DFT results

Hf$_2$O$_8$SiTi (space group I$\bar{4}$m2, No. 119) by MACE-MPA-0 (machine-learned potential) => mean atomic volume 11.7 Å3/atom
Ba$_2$FeNbO$_6$ (space group P4/mmm, No. 123), (001) in-plane biaxial strain of +1.5% by DFT (PBE) => mean atomic volume 14.0 Å3/atom
wurtzite CGe, P = 1.5 GPa by DFT (PBEsol) => mean atomic volume 11.8 Å3/atom
CdZn5O6 (space group P3m1), -1% biaxial strain in the (0001) plane by DFT (PBE) => mean atomic volume 13.0 Å3/atom
Li$_2$S$_4$SnZn (space group I$\bar{4}$2m, No. 121), -0.75% uniaxial deformation along [100] by DFT (PBE) => mean atomic volume 21.6 Å3/atom
cubic perovskite BaO$_3$Zr, +2.25% uniaxial deformation along [001] by DFT (PBE) => mean atomic volume 15.3 Å3/atom; vs experiment: unstrained BaO3Zr (Pm-3m): volume = 14.73 Å³/atom (diffraction)
NaO$_2$STa (space group P4/mmm, No. 123), (110) in-plane biaxial strain of -2% by MACE-MPA-0+D3(BJ) (machine-learned potential) => mean atomic volume 15.1 Å3/atom
fluorite-type O$_2$Sn by PET-MAD-S 1.6 (machine-learned potential) => mean atomic volume 10.9 Å3/atom; vs experiment: O2Sn (P42/mnm): volume = 11.97 Å³/atom (diffraction)
As$_4$B$_3$In (space group P$\bar{4}$3m, No. 215) by DFT (r2SCAN) => mean atomic volume 17.2 Å3/atom
AsMnPPb (space group P3m1, No. 156) by DFT (PBE) => mean atomic volume 22.1 Å3/atom
AlGa$_2$InP$_4$ (space group Amm2, No. 38), (100) in-plane biaxial strain of -3% by DFT (PBEsol) => mean atomic volume 20.6 Å3/atom
alpha-Al$_2$O$_3$ (space group R$\bar{3}$c, No. 167) by DFT (PBE) => mean atomic volume 8.8 Å3/atom; vs experiment: volume = 8.47 Å³/atom (diffraction)
AsNb (space group I4$_1$md, No. 109) by MACE-MPA-0+D3(BJ) (machine-learned potential) => mean atomic volume 16.9 Å3/atom; vs experiment: volume = 17.39 Å³/atom (diffraction)
zinc blende AsGa (space group F$\bar{4}$3m, No. 216) by GFN1-xTB (tight binding) => mean atomic volume 24.1 Å3/atom; vs experiment: volume = 22.59 Å³/atom (diffraction)
MnFeBi (space group P-62m) by DFT (PBEsol) => mean atomic volume 16.5 Å3/atom
AsO$_8$PSc$_2$ (space group I$\bar{4}$m2, No. 119), (001) in-plane biaxial strain of +0.75% by DFT (r2SCAN) => mean atomic volume 11.2 Å3/atom
CdO$_3$Sn (space group R32, No. 155), (11$\bar{2}$0) in-plane biaxial strain of +0.8% by DFT (PBEsol) => mean atomic volume 13.1 Å3/atom
Co$_3$Sn$_2$ (space group R$\bar{3}$m, No. 166) by DFT (PBEsol) => mean atomic volume 14.7 Å3/atom
LaO$_{12}$Sb$_5$ (space group R$\bar{3}$m, No. 166), (0001) in-plane biaxial strain of +1% by DFT (PBEsol) => mean atomic volume 14.3 Å3/atom; vs experiment: unstrained LaO12Sb5 (R-3m): volume = 13.96 Å³/atom (293 K, diffraction)
Se$_8$Ti$_5$Tl (space group C2/m, No. 12), P = 1 GPa by GFN1-xTB (tight binding) (remark: doubtful: it relaxed to a cell whose proportions differ from the given one's by over 8%) => mean atomic volume 19.7 Å3/atom; vs experiment: Se8Ti5Tl (C2/m) at ambient pressure: volume = 21.22 Å³/atom (diffraction)
N$_6$Nb$_5$ (space group P6$_3$/mcm, No. 193) by PET-MAD-S 1.6 (machine-learned potential) => mean atomic volume 11.1 Å3/atom; vs experiment: volume = 11.02 Å³/atom (diffraction)
Ag2Li2Ta3NbO12 (space group R3), -0.8% biaxial strain in the (0001) plane by DFT (PBEsol) => mean atomic volume 11.3 Å3/atom
CaBe2Ge2-type Ni$_2$P$_2$Th, (100) in-plane biaxial strain of +2.25% by SevenNet-l3i5 (machine-learned potential) => mean atomic volume 15.5 Å3/atom
Co$_3$NiSi$_8$ (space group R$\bar{3}$m, No. 166), (10$\bar{1}$0) in-plane biaxial strain of -2% by PET-OMat-S (machine-learned potential) => mean atomic volume 12.6 Å3/atom
zinc-blende GaN (space group F-43m), at 3 GPa by DFT (PBEsol) => mean atomic volume 11.7 Å3/atom; vs experiment: GaN (P63mc) at ambient pressure: volume = 11.52 Å³/atom (diffraction)
AlAsPSb (space group P3m1, No. 156) by DFT (PBEsol) => mean atomic volume 26.8 Å3/atom
NbSiCSn (space group R3m) by rev-vdW-DF2 => mean atomic volume 16.8 Å3/atom
ordered Mo$_{0.75}$W$_{0.25}$Te$_2$ (space group Imm2, No. 44), (010) in-plane biaxial strain of +2% by rev-vdW-DF2 => mean atomic volume 26.1 Å3/atom
GaIn3N4 (space group Pm), -1% biaxial strain in the (001) plane by GFN1-xTB (tight binding) => mean atomic volume 15.9 Å3/atom
YSc2In3N6 (space group Cm), -1.2% biaxial strain in the (001) plane by DFT (PBE) => mean atomic volume 12.7 Å3/atom
Ag (space group Fm$\bar{3}$m, No. 225) by rVV10 => mean atomic volume 18.2 Å3/atom; vs experiment: volume = 17.06 Å³/atom (diffraction)
rutile MgF2 (space group P42/mnm) by PET-OMAD-S (machine-learned potential) => mean atomic volume 11.0 Å3/atom; vs experiment: volume = 10.87 Å³/atom (diffraction)